Computed values

At the r²SCAN level, In3Ga2Al2P7 in I-4m2 shows an E_f of -0.50 eV per atom. At the LDA level, Ga2AlAsSe2S in Cm shows an E_f of -0.64 eV per atom. According to HSE06, HfPd2 in I4/mmm (remark: without LO-TO splitting) has a highest-frequency Γ mode without LO–TO splitting of 191 1/cm. At the r²SCAN level, TiMoGe2Si2 in Amm2 shows a theoretical density of 6.572 g/cm³, an average nearest-neighbor distance of 2.663 Å, an a of 4.618 Å, a b of 4.646 Å, a c-axis lattice parameter of 8.131 Å and an average Ti-site bond length (10 nearest neighbors) of 2.683 Å. According to PBEsol+SOC, Ti2ZrVGe2 (titanium zirconium vanadium germanide) in P-4m2 (-1.5% biaxial strain in the (001) plane) has a calculated E_g of 0.00 eV. According to rVV10, ordered InTe0.25Se0.5S0.25 in Cm (-4.5% biaxial strain in the (100) plane, other dimensions held) has a strain-induced change in total energy of 34.62 meV/atom and an average in-plane normal stress (+ tensile, − compressive) of -4.348 GPa. At the vdW-DF level, MgAgInTe3 (magnesium silver indium telluride) in Cm (on the lattice of MgAgGaTe3) shows a calculated E_g of 0.34 eV. At the r²SCAN level, Ti2O in Cmcm shows a D(E) averaged from about 0.2 eV below to about 0.2 eV above E_F of 0.375 states/eV per atom, an orientationally averaged unscreened plasma frequency of 3.079 eV and a mean ρ_0 × λ over crystal directions of 20.21 10⁻¹⁶ Ω m². According to r²SCAN, SrGa4O7 (strontium gallium oxide) in C2/c has a volume of 14.2 Å³ per atom. As measured, it has a volume of 14.11 Å³/atom (diffraction). According to DSH, potassium metaborate (KBO2) in I-42d has a calculated E_g of 10.41 eV. At the PBEsol level, Fr2TlInI6 (francium thallium indium iodide) in Fm-3m shows a volume of 46.0 Å³ per atom. At the PBEsol+DMFT level, Mn3Fe5 in R32 shows a calculated E_g of 0.00 eV. According to PBEsol, Ga7P2Bi4Sb in R3m has an E_f of -0.01 eV per atom. According to PBEsol, Mg5CdTeS2Se3 in Pmm2 has an E_f of -1.09 eV per atom. At the r²SCAN level, Ni3Sn in I4/mmm (-3% biaxial strain in the (110) plane) shows a volume of 12.3 Å³ per atom. In the lab, unstrained Ni3Sn (Fm-3m) shows a volume of 13.37 Å³/atom (diffraction). At the HSE06 level, Ti4C (titanium carbide) in I4_1/amd (on the lattice of V4C) shows a D(E) averaged from about 0.2 eV below to about 0.2 eV above E_F of 0.568 states/eV per atom.